Computed values

Experimentally, unstrained TaO2F (Pm-3m) has an optical gap of 4.1 eV (powder, diffuse reflectance). We ran HSE06@PBE on TaO<sub>2</sub>F (No. 131) (ε<sub>biax</sub> = +1.5% in the (001) plane) and found that its calculated E<sub>gap</sub> is 3.8 eV.

When barium tin sulfide (BaSnS<sub>2</sub>) (No. 14) is calculated with DFT-LDA (remark: doubtful: it includes the strain energy of another functional's geometry), the formation energy is -1.4 eV/atom.

We ran DFT (PBE) on CdGeP<sub>2</sub> (No. 115) (at 2 GPa) (remark: doubtful) and found that its D(E) averaged from about 0.2 eV below to about 0.2 eV above E<sub>F</sub> is 0.060 states/eV per atom.

When gallium aluminum nitride (GaAlN<sub>2</sub>) (No. 156) (ε<sub>biax</sub> = -3% in the (0001) plane) is calculated with HSE06@PBE, the calculated E<sub>gap</sub> is 4.0 eV.

We ran AM05 on PtNi3Al4 (R3) (+1% uniaxial strain along [0001]) and found that its D(E) averaged from about 0.2 eV below to about 0.2 eV above E<sub>F</sub> is 0.258 states/eV per atom.

When tungsten molybdenum selenide (W<sub>3</sub>MoSe<sub>8</sub>) (No. 25) (+2% equibiaxial strain in (010), other strain components zero) is calculated with GFN1-xTB (tight binding), the strain energy E<sub>s</sub> is 8.966 meV/atom and the average in-plane normal stress (+ tensile, − compressive) is 3.591 GPa.

When chromium titanium vanadium carbide (CrTi<sub>2</sub>VC<sub>4</sub>) (No. 12) (ε<sub>biax</sub> = +0.8% in the (100) plane) is calculated with r2SCAN meta-GGA, the D(E) averaged from about 0.2 eV below to about 0.2 eV above E<sub>F</sub> is 0.474 states/eV per atom, the strain energy E<sub>s</sub> is 2.287 meV/atom and the average in-plane normal stress (+ tensile, − compressive) is 4.881 GPa.

We ran r²SCAN+D3(BJ)-ATM on Mg2GaVP4 (I-4) (+2% biaxial strain in the (100) plane) and found that its calculated lowest direct bandgap is 0.632 eV.

When TiSiC<sub>2</sub> (No. 186) (uniaxial strain ∥ [0001]: -1.5%) is calculated with PBE0, the calculated E<sub>gap</sub> is 2.8 eV.

We ran DFT (PBE) on Rb₂PtCl₄ (rubidium tetrachloroplatinate) (P4/mmm, tetragonal) (remark: without LO-TO splitting) and found that its highest-frequency Γ mode without LO–TO splitting is 314 cm⁻¹.

When silver copper iodide (AgCu<sub>5</sub>I<sub>6</sub>) (No. 6) (uniaxial strain ∥ [010]: +1.5%) is calculated with GFN1-xTB (tight binding), the average volume per atom is 31 Å^3/atom.

When Na2NiSi2O6 (Fdd2) is calculated with PBE+U, the net magnetization is 0.2 Bohr magnetons per atom.

We ran DFT (PBEsol) on scandium copper gallium oxide (ScCu<sub>2</sub>GaO<sub>4</sub>) (No. 164) and found that its average volume per atom is 12 Å^3/atom.

When MoSeTe (No. 187) ([11-20], [1-100] shear strain component = +5.4%) is calculated with HSE06@PBE, the calculated lowest direct bandgap is 1.075 eV.

When potassium lanthanum titanium selenide (KLaTi<sub>2</sub>Se<sub>6</sub>) (No. 123) is calculated with r2SCAN meta-GGA, the formation energy is -1.4 eV/atom.

When intermetallic CuCoPtNi (No. 47) (ε<sub>biax</sub> = +0.75% in the (100) plane) is calculated with EAM (force field), the strain energy E<sub>s</sub> is 0.614 meV/atom and the average in-plane normal stress (+ tensile, − compressive) is 1.097 GPa.

We ran r2SCAN meta-GGA on Ba<sub>3</sub>FeO<sub>4</sub>F (No. 140) and found that its maximum local spin moment is 3.910 μB.

We ran DFT (PBEsol) on intermetallic RuAl<sub>2</sub>Co (No. 225) (at 5 GPa) and found that its average volume per atom is 12 Å^3/atom.

We ran LAK on hafnium zirconium nitride (HfZrN<sub>2</sub>) (No. 187) (remark: doubtful) and found that its average Fermi velocity is 4.609 10⁵ m/s.

Experimentally, FeO (Fm-3m) has a longitudinal speed of sound of 6.35 km/s (rock salt, polycrystal), a transverse speed of sound of 3.06 km/s (rock salt, polycrystal) and a Debye temperature of 493 K (298 K, from elastic constants). When FeO (Fm-3m) is calculated with DFT (PBE) (remark: doubtful), the ν (Hill average) is 0.390, the polycrystalline longitudinal sound velocity is 6.448 km s⁻¹, the isotropic aggregate V<sub>S</sub> is 2.735 km s⁻¹ and the Debye characteristic temperature from elastic data is 427.2 K.

We ran MS2 on aluminum gallium antimonide (AlGaSb<sub>2</sub>) (No. 156) and found that its electron band mass is 0.06 m0.

We ran DFT (PBE) on yttrium gallium aluminum nitride (YGaAl<sub>2</sub>N<sub>4</sub>) (No. 156) (uniaxial strain ∥ [0001]: -1%) and found that its strain energy E<sub>s</sub> is 1.047 meV/atom and its uniaxial stress (+ tensile, − compressive) is -2.532 GPa.

We ran DFT (PBE) on yttrium indium gallium oxide (Y<sub>2</sub>InGaO<sub>6</sub>) (No. 187) ([11-20], [0001] shear strain component = +1.2%) and found that its mean distance to the closest neighbouring atom is 2.083 angstrom, its minimum distance from O to its nearest neighbors is 1.882 angstrom and its longest O bond length in the first coordination shell is 2.326 angstrom.

When TlAlPAs (No. 25) (at 1 GPa) is calculated with DFT (PBE), the average volume per atom is 25 Å^3/atom.

Experiment gives HCrO2 (phase not stated) an optical gap of 3.0 eV (n-type inner layer of passive film on Cr, pH 8.5 buffer, photocurrent spectroscopy). When HCrO<sub>2</sub> (No. 63) is calculated with r2SCAN meta-GGA (remark: doubtful), the calculated E<sub>gap</sub> is 1.8 eV.

We ran DFT (PBEsol) on CaCdMnO₄ (I4mm, #107) and found that its m<sub>h</sub>* (harmonic average over directions) is 2.244 m0 and its maximum local spin moment is 2.505 μB.

When In<sub>3</sub>GaSe<sub>3</sub>S (No. 156) (ε<sub>biax</sub> = +2.4% in the (0001) plane) is calculated with r²SCAN+rVV10, the average volume per atom is 28 Å^3/atom.

In experiments on MnPd (Pm-3m), the volume is 15.63 Å³/atom (diffraction). When CsCl-type MnPd is calculated with DFT-LDA (remark: not the ground state), the average volume per atom is 14 Å^3/atom.

When Cu2GaAl2 (P3m1) (at 2 GPa) is calculated with LAK, the D(E) averaged from about 0.2 eV below to about 0.2 eV above E<sub>F</sub> is 0.232 states/eV per atom.

We ran SCAN on rock-salt GeSe (No. 225) and found that its Hill shear modulus is 47.12 GPa, its E<sub>VRH</sub> is 113.7 GPa, its elastic stiffness constant C<sub>11</sub> is 179.1 GPa, its elastic stiffness constant C<sub>12</sub> is 7.41 GPa and its elastic stiffness constant C<sub>44</sub> is 30.79 GPa.

When potassium tantalum oxide (KTaO<sub>3</sub>) (No. 221) (+2.4% equibiaxial strain in (111), other strain components zero) is calculated with DFT (PBEsol) (remark: doubtful), the m<sub>h</sub>* (harmonic average over directions) is 1.512 m0.

We ran DFT (PBE) on a two-dimensional crystal of Pb<sub>2</sub>Si<sub>4</sub>As<sub>3</sub>P<sub>3</sub> (in the unit cell of Si<sub>4</sub>Ge<sub>2</sub>As<sub>3</sub>P<sub>3</sub>) and found that its mean distance to the closest neighbouring atom is 2.358 angstrom, its z<sub>max</sub> − z<sub>min</sub> of the atomic positions is 5.289 angstrom and its average distance from the Pb site to its 4 nearest neighbors is 2.616 angstrom.